Computed values

r2SCAN+rVV10 run on SrGeN (P4/nmm) finished: cell volume per atom = 18.3 Å^3/atom
r2SCAN+rVV10 run on OSSb2Se (C2/m, monoclinic) finished: theoretical density = 5.39 g cm⁻³, ΔE vs. competing phases = 3 meV/atom, cohesive energy Ec = 3.53 eV atom⁻¹
an optimally tuned hybrid (PBE-based) run on 8H-zinc monosulfide finished: tuned short-range exact-exchange mixing parameter = 34.2 %, mean-square spread of the Wannier orbital chosen for optimal tuning = 2.05 Å²
r2SCAN meta-GGA run on RhSiZr4 (I422, tetragonal) finished: cell volume per atom = 19.5 Å^3/atom
linear response in r2SCAN run on GaMg3Ni2 (Fd-3m, cubic) finished: λ = 0.19
r2SCAN meta-GGA run on Al2Cd3Ge3O12 garnet, gap: HSE06, wavelength: 589, thickness: 500 finished: theoretical Kane energy EP of the lowest direct interband transition = 0.00 eV
HSE06 hybrid DFT run on C2KO6Sc (R-3, rhombohedral), temperature: 300 finished: HSE06 lattice thermal conductivity κ_lat in the c direction at room temperature from the phonon Boltzmann equation = 0.79 W m⁻¹ K⁻¹
r2SCAN meta-GGA run on Sc3FeC4 (Immm) finished: maximum local moment m_max = 2.26 Bohr magnetons, magnetisation μ0M = 0.06 T, absolute DOS spin polarization at EF = 4 %, energy advantage of parallel spin alignment over the best alternative arrangement = -42 meV per magnetic atom
r2SCAN meta-GGA run on (10-10) CInZr2 MAX phase surface (P63/mmc, hexagonal) finished: work function Φ = 3.71 eV
r2SCAN's bands fitted to HSE06's (with spin-orbit coupling) run on Cu2MgSnTe4 (I-42m) finished: band gap used in the calculation (HSE06 with spin-orbit coupling) = 0.75 eV
r2SCAN meta-GGA run on HfGeO4 (hafnium germanate) (I41/amd, tetragonal) finished: cell volume per atom = 11.6 Å^3/atom; vs lab value: HfGeO4 (I41/a): volume 10.34 Å³/atom (diffraction)
r2SCAN meta-GGA run on InRh3Sc2 (P-3m1, trigonal) finished: ΔEf = -0.97 eV atom⁻¹
r2SCAN meta-GGA run on Y3Co3Ga8 (Immm), (100) surface finished: work function Φ = 4.14 eV
r2SCAN meta-GGA run on Li2SrGeO4 (I-42m) finished: theoretical density = 4.22 g cm⁻³, ΔE vs. competing phases = 6 meV/atom, cohesive energy Ec = 4.96 eV atom⁻¹
r2SCAN's bands fitted to HSE06's (with spin-orbit coupling) run on K2PdSe2 (Immm, orthorhombic) finished: band gap used in the calculation (HSE06 with spin-orbit coupling) = 1.62 eV
r2SCAN+rVV10 run on (1 0 1) GaPrTe2 surface (Cmcm, orthorhombic) finished: work function Φ = 3.47 eV
r2SCAN meta-GGA run on InY (Cmcm, orthorhombic) finished: cell volume per atom = 28.3 Å^3/atom; vs lab value: InY (Pm-3m): volume 27.65 Å³/atom (diffraction)
r2SCAN meta-GGA run on Cr4GeSe8 (F-43m) finished: MFP below which phonons contribute 50% of κ_lat at room temperature (r²SCAN, BTE) = 126.6 nm, fractional four-phonon contribution to the inverse lifetime of heat-carrying phonons at room temperature from Boltzmann transport theory at the r2SCAN level = 3.7 %
Boltzmann equation in r2SCAN run on AsSc3Te3 (P21/m, monoclinic) (remark: without scattering by electrons) finished: κL,max/κL,min at room temperature (r2SCAN, BTE) = 2.00, lattice thermal conductivity along the least conductive direction at room temperature (BTE, r2SCAN) = 2.81 W m⁻¹ K⁻¹, κl,avg at room temperature (r²SCAN) = 3.88 W m⁻¹ K⁻¹
r2SCAN+U run on BaCoO5Y2 (Imm2, orthorhombic) finished: magnetic moment = 0.00 μB/atom
r2SCAN meta-GGA run on TbS (Pm-3m) (remark: 4f levels left out) finished: theoretical energy gap = 0.00 eV
r2SCAN meta-GGA run on HfPa5 (C2/m, monoclinic) finished: relative spread of the superconducting gap Δk across the Fermi surface in r2SCAN = 65 %, intrinsic coherence length ξ0 from r²SCAN = 223 nm, intrinsic London penetration depth calculated with r²SCAN = 51 nm, twice the first moment of the Eliashberg function α²F(ω) = 69 meV², logarithmic average phonon frequency ω_log in r2SCAN = 9.6 meV
r2SCAN+D4 run on Li2SiSe3 (Cmc21), (110) surface finished: surface energy γ = 0.41 J/m²
r2SCAN meta-GGA run on HfO6Pb2Zr (R3, rhombohedral) finished: cell volume per atom = 14.4 Å^3/atom
r2SCAN meta-GGA run on (10-14) CHf2N surface (R-3m, rhombohedral) finished: surface energy γ = 1.74 J/m²
r2SCAN+rVV10 run on (10-11) O6SnTi2 surface (P-31m, trigonal) finished: IP = 7.67 eV
r2SCAN meta-GGA run on GaLa2P (Cmcm, orthorhombic) finished: cell volume per atom = 28.6 Å^3/atom
G0W0 from r2SCAN run on Ti4V3 (R-3m, rhombohedral), start: r²SCAN finished: inelastic lifetime τ of 2 eV electrons in the G0W0 approximation = 4.0 fs, inelastic mean free path of electrons at 2 eV from one-shot GW = 1.1 nm, G0W0 hole lifetime at 2 eV = 2.1 fs, inelastic mean free path (IMFP) of 2 eV holes from G₀W₀ = 0.6 nm, inelastic mean free path of electrons at 5 eV from one-shot GW = 0.5 nm
r2SCAN+rVV10 run on (0 0 1) OSe3Te surface (P1, triclinic) finished: surface energy γ = 0.24 J/m²
Boltzmann transport at a constant relaxation time (r2SCAN's bands fitted to HSE06's, with spin-orbit coupling) run on pyrite-type CdSe2, temperature: 600, bands: hse06, doping: 19 finished: thermopower at n = 10¹⁹ cm⁻³ and T = 600 K within the constant scattering time approximation = -464 μV K⁻¹, electron conductivity effective mass at 600 K and a carrier concentration of 10¹⁹ cm⁻³ = 0.66 m_0, Fermi surface complexity factor at an electron concentration of 10¹⁹ cm⁻³ and 600 K = 4.7, maximum n-type power factor at 600 K (τ = 10 fs) = 38.5 μW/(cm K²), peak thermoelectric power factor (PF) for electrons along the most favorable axis at 600 K with a constant relaxation time of 10 fs = 38.5 μW/(cm K²), best-to-worst-axis S²σ ratio at 600 K, at the electron concentration that maximises the best-axis S²σ = 1.0
DFT (PBEsol) run on Ga2Y (P6/mmm, hexagonal) finished: theoretical density = 6.26 g cm⁻³, ΔE vs. competing phases = -39 meV/atom, total DOS at the Fermi energy = 0.40 per eV per atom
r2SCAN meta-GGA run on HfRhRuSc (F-43m, cubic) finished: K0 = 179 GPa